Compound; Space group; Functional; Remark; Result; measured
AgPbCuMn2Te4; Cmc2_1; r2SCAN; -; "largest atomic moment 4.28 μB; magnetisation 0.00 T; lead of parallel spins over the best other order -67 meV per magnetic atom"; -
MnPd2Zn; P4/mmm; r2SCAN; -; "largest atomic moment 4.12 μB; magnetisation 0.00 T; size of the spin polarisation at Fermi level 0.0 %; lead of parallel spins over the best other order -180 meV per magnetic atom"; -
Ag2CrF6; P4_2/mnm; r²SCAN+U; -; "largest atomic moment 2.26 μB; magnetisation 0.18 T; size of the spin polarisation at Fermi level 100 %; lead of parallel spins over the best other order 34.1 meV per magnetic atom"; -
Pd2MnSn; Fm-3m; PBE; -; "largest atomic moment 3.96 μB; magnetisation 0.74 T; size of the spin polarisation at Fermi level 13 %; lead of parallel spins over the best other order 30 meV per magnetic atom"; ordered moment 4.2 μB (for Mn), saturation moment per atom 1.05 μB (ground state)
K2CuO2; Ibam; r2SCAN; -; "largest atomic moment 0.59 μB; magnetisation 0.00 T; lead of parallel spins over the best other order -13 meV per magnetic atom"; -
CsScCr2S5; C2/m; PBE; -; "largest atomic moment 2.67 μB; magnetisation 0.18 T; lead of parallel spins over the best other order -4 meV per magnetic atom"; -
Fe2RuCl6; P-1; r²SCAN+rVV10; -; "largest atomic moment 3.49 μB; magnetisation 0.00 T; lead of parallel spins over the best other order -1 meV per magnetic atom"; -
Hf2MnFe4Pt; Fd-3m; r2SCAN; -; "largest atomic moment 3.64 μB; magnetisation 1.20 T; size of the spin polarisation at Fermi level 51 %; lead of parallel spins over the best other order 82 meV per magnetic atom"; -
Na3NiO3; P-1; r2SCAN; -; "largest atomic moment 1.80 μB; magnetisation 0.00 T; lead of parallel spins over the best other order -1 meV per magnetic atom"; -
Gd2LuAu2; P4/mbm; r2SCAN; the magnetic order is undecided; "largest atomic moment 7.25 μB; magnetisation 1.48 T; size of the spin polarisation at Fermi level 23 %; lead of parallel spins over the best other order 1 meV per magnetic atom"; -
Er2Ti2ReSi3; I4/m; r2SCAN; 4f moments left out; "largest atomic moment 0.92 μB; magnetisation 0.00 T; size of the spin polarisation at Fermi level 0.0 %; lead of parallel spins over the best other order -27.7 meV per magnetic atom"; -
manganese distannide (MnSn2); I4/mcm; r²SCAN+rVV10; -; "largest atomic moment 3.52 μB; magnetisation 0.00 T; size of the spin polarisation at Fermi level 0.0 %; lead of parallel spins over the best other order -87 meV per magnetic atom"; ordered moment 2.33 μB (for Mn, neutron diffraction)
LiMn6Sb6; P-62m; r2SCAN; -; "largest atomic moment 3.94 μB; magnetisation 0.99 T; size of the spin polarisation at Fermi level 8 %; lead of parallel spins over the best other order 62 meV per magnetic atom"; -
MnNi2Pt; P4/mmm; PBE; -; "largest atomic moment 3.39 μB; magnetisation 1.12 T; size of the spin polarisation at Fermi level 5 %; lead of parallel spins over the best other order 39 meV per magnetic atom"; -
MnAs2O6; P4_2/mnm; r²SCAN+U; -; "largest atomic moment 3.97 μB; magnetisation 0.00 T; size of the spin polarisation at Fermi level 0.0 %; lead of parallel spins over the best other order -14 meV per magnetic atom"; -
KTl2FeF6; C2/m; r²SCAN+U; the magnetic order is undecided; "largest atomic moment 4.08 μB; magnetisation 0.00 T; lead of parallel spins over the best other order 0.0 meV per magnetic atom"; -
Cs3CoO3I; P2_1; r²SCAN+U+rVV10; -; "largest atomic moment 2.85 μB; magnetisation 0.00 T; lead of parallel spins over the best other order -235.2 meV per magnetic atom"; -
MnFe3Rh4; Im-3m; r2SCAN; -; "largest atomic moment 3.91 μB; magnetisation 1.95 T; size of the spin polarisation at Fermi level 55 %; lead of parallel spins over the best other order 67 meV per magnetic atom"; -
Mn5As2Te2; P-3m1; r²SCAN+rVV10; -; "largest atomic moment 4.34 μB; magnetisation 0.00 T; lead of parallel spins over the best other order -281 meV per magnetic atom"; -
FeTaV2O8; Imm2; r²SCAN+U; the magnetic order is undecided; "largest atomic moment 3.98 μB; magnetisation 0.28 T; lead of parallel spins over the best other order -22 meV per magnetic atom"; -
UPd2Cd2; I4/mmm; r2SCAN; -; "largest atomic moment 2.20 μB; magnetisation 0.00 T; size of the spin polarisation at Fermi level 0.0 %; lead of parallel spins over the best other order -43 meV per magnetic atom"; -
Li2Mn3O2F4; P-4m2; r²SCAN+U; the magnetic order is undecided; "largest atomic moment 4.05 μB; magnetisation 0.45 T; lead of parallel spins over the best other order -117 meV per magnetic atom"; -
Cu4MnS4; I-42m; r2SCAN; -; "largest atomic moment 3.44 μB; magnetisation 0.23 T; size of the spin polarisation at Fermi level 100 %; lead of parallel spins over the best other order 37 meV per magnetic atom"; -
FeRhIr; P4/mmm; r2SCAN; -; "largest atomic moment 3.27 μB; magnetisation 0.00 T; size of the spin polarisation at Fermi level 0.0 %; lead of parallel spins over the best other order -90 meV per magnetic atom"; -
Nb6Fe16Al4Si3; I4/mmm; r2SCAN; -; "largest atomic moment 2.49 μB; magnetisation 0.00 T; size of the spin polarisation at Fermi level 0.0 %; lead of parallel spins over the best other order -10 meV per magnetic atom"; -
MnCo; Pm-3m; PBE; -; "largest atomic moment 2.77 μB; magnetisation 2.02 T; size of the spin polarisation at Fermi level 83 %; lead of parallel spins over the best other order 60 meV per magnetic atom"; -
pyrophanite (MnTiO3); R-3; r²SCAN+rVV10; -; "largest atomic moment 4.03 μB; magnetisation 0.00 T; lead of parallel spins over the best other order -48 meV per magnetic atom"; ordered moment 4.55 μB (trigonal, for Mn, 4.2 K)
Co2MnFe2HfO8; C2/m; r²SCAN+U; -; "largest atomic moment 4.20 μB; magnetisation 0.65 T; lead of parallel spins over the best other order -74.8 meV per magnetic atom"; -
K2CoFeO4; Pc; r²SCAN+U; -; "largest atomic moment 3.65 μB; magnetisation 0.09 T; lead of parallel spins over the best other order -304 meV per magnetic atom"; -
GdMgPt; P-62m; r2SCAN; -; "largest atomic moment 7.17 μB; magnetisation 1.36 T; size of the spin polarisation at Fermi level 27 %; lead of parallel spins over the best other order 5 meV per magnetic atom"; net moment 2.41 μB/atom
Eu9O6N2Cl2; R-3m; PBE; -; "largest atomic moment 6.57 μB; size of the spin polarisation at Fermi level 100 %; lead of parallel spins over the best other order 6 meV per magnetic atom"; -
Li3NiN; Pm-3m; PBEsol; the magnetic order is undecided; "largest atomic moment 0.27 μB; magnetisation 0.00 T; size of the spin polarisation at Fermi level 0.0 %; lead of parallel spins over the best other order 0.0 meV per magnetic atom"; -